{"compound": "trigonal W2Nb2Se5Te3", "space_group": "P3m1", "system": "point defect v_Te^× (site 3 of 3), 36-atom cell, from the pure elements", "method": "PET-MAD-S 1.6 (machine-learned potential)", "remark": "doubtful: it includes the strain energy of another functional's geometry", "formation energy E_f [eV]": 2.67}
{"compound": "In", "system": "thin (10-11)-oriented layer, about 12 Å thick", "method": "DFT-PBE", "remark": "doubtful: the k-mesh, or the interpolation on it, may be too coarse", "DOS within ~0.2 eV of EF [states/eV per atom]": 0.623}
{"compound": "hexagonal MoTaSe2Te2", "space_group": "P-6m2", "system": "point defect P_Se, 25% P", "method": "rev-vdW-DF2", "remark": "doubtful: the cells may differ in a second way, such as a distortion that only some of them made, so their differences needn't come from the stated change", "mean distance between the dopant and its 3 nearest neighbours [angstrom]": 2.436, "change in cell volume per atom [%]": -3.244}
{"compound": "monoclinic Bi4YLaLi6", "space_group": "P2/m", "system": "point defect Li_i^×, 24-atom cell, from the pure elements", "method": "DFT-PBE", "formation energy E_f [eV]": 0.65}
{"compound": "orthorhombic Ge2N2O (110)", "space_group": "Cmc21", "system": "9.8 Å film", "method": "vdW-DF-cx", "remark": "doubtful: it includes the strain energy of another functional's geometry", "surface energy γ [J m⁻²]": 1.44}
{"compound": "α-quartz SiO2", "space_group": "P3121", "system": "point defect Li_i^×, 27-atom cell, Si-rich", "method": "PET-OMat-S (machine-learned potential)", "formation energy E_f [eV]": -0.36}
{"compound": "orthorhombic Al18Ta4WTi", "space_group": "Cmmm", "method": "DFT-PBEsol", "DOS within ~0.4 eV of EF [states/eV per atom]": 0.226, "Voigt–Reuss–Hill shear modulus [GPa]": 107.9, "aggregate Young's modulus Y (VRH) [GPa]": 256.5, "maximum phonon frequency at Γ (simulation cell) [1/cm]": 400.0, "energy relative to the composition-weighted average of TiTa2Al9 and WTa2Al9 in their Fmmm forms [meV per atom]": -6.478}
{"compound": "β-Zn2BaP2", "method": "DFT-r2SCAN", "lattice parameter a [angstrom]": 4.002, "c-axis lattice parameter [angstrom]": 13.28, "measured": "a = 4.019, c = 13.228 Å (diffraction)"}
{"compound": "orthorhombic In3P2As (100)", "space_group": "Imm2", "system": "4.2 Å film", "method": "DFT-r2SCAN", "surface energy γ [J m⁻²]": 0.54}
{"compound": "monoclinic Co3IrPd", "space_group": "P2/m", "method": "DFT-PBEsol", "remark": "doubtful", "net magnetization [Bohr magnetons per atom]": 1.16}
{"compound": "Hf4AlN3", "space_group": "P63/mmc", "system": "neutral N vacancy (site 2 of 2), 48-atom cell", "method": "DFT-PBE", "DOS within ~0.4 eV of EF [states/eV per atom]": 0.280}
{"compound": "orthorhombic Ta2O5 (010)", "space_group": "Pmmn", "system": "6.6 Å film", "method": "revPBE", "calculated direct band gap [eV]": 2.868, "measured": "bulk Ta2O5 (Amm2): band gap = 4.0 eV (powder, diffuse reflectance)"}
{"compound": "trigonal Ga2InAs2Sb (11-20)", "space_group": "P3m1", "system": "4.2 Å film", "method": "DFT-PBEsol", "surface energy γ [J m⁻²]": 0.47}
{"compound": "rhombohedral Sr2Cl2BrI (11-20)", "space_group": "R3m", "system": "4.8 Å film", "method": "revPBE+D3", "ionization energy [eV]": 5.90}
{"compound": "Ti4MoAl3", "space_group": "Cm", "system": "Nb substituting for Ti (next to 6 Al and 8 Ti), under -3% of biaxial strain in the (100) plane (on the ordered crystal's own axes), 6.25% Nb", "method": "RPBE", "DOS within ~0.4 eV of EF [states/eV per atom]": 0.906}
{"compound": "rhombohedral GaInPAs", "space_group": "R3m", "system": "point defect P_Ga^×, 28-atom cell", "method": "DFT-PBE", "avg. 1NN radial relaxation around the defect (+ outward, − inward) [angstrom]": 0.028, "maximum host-atom displacement [angstrom]": 0.131}